{"compound": "Li5Cl4Br", "space_group": "R-3m", "method": "PET-OMat-S (machine-learned potential)", "ΔHf [eV atom⁻¹]": -1.90}
{"compound": "HgMgSe2", "space_group": "R3m, No. 160", "system": "at 4.5 GPa", "method": "GGA-PBEsol", "electron band mass [mₑ]": 0.05}
{"compound": "MgZnAl4O8", "space_group": "F-43m", "method": "MACE-MPA-0 (machine-learned potential)", "remark": "without LO-TO splitting", "ω_max(Γ) [1/cm]": 727}
{"compound": "hcp cobalt metal", "method": "GGA-PBE", "cell volume per atom [Å³ per atom]": 10.8, "expt.": "volume 11.07 Å³/atom (diffraction)"}
{"compound": "CoLi2NiO4", "space_group": "Imma, No. 74", "system": "initial structure: Imma, form 1", "method": "r²SCAN", "magnetic moment [Bohr magnetons per atom]": 0.12}
{"compound": "lithium metagermanate (Li2GeO3)", "space_group": "Cmc2_1, No. 36", "method": "GGA-PBE", "cell volume per atom [Å³ per atom]": 11.2, "expt.": "volume 10.66 Å³/atom (diffraction)"}
{"compound": "C2SiTi", "space_group": "P6_3mc, No. 186", "system": "cell parameters taken from HfSiC2", "method": "GGA-PBEsol", "electron band mass [mₑ]": 0.46}
{"compound": "zinc blende magnesium selenide", "space_group": "F-43m, No. 216", "method": "PBE+U", "polycrystalline shear modulus in the Voigt-Reuss-Hill approximation [GPa]": 16.33, "E_VRH [GPa]": 43.74, "second-order elastic constant C11 [GPa]": 72.23, "second-order elastic constant C12 [GPa]": 24.74, "second-order elastic constant C13 [GPa]": 39.19, "second-order elastic constant C33 [GPa]": 57.84}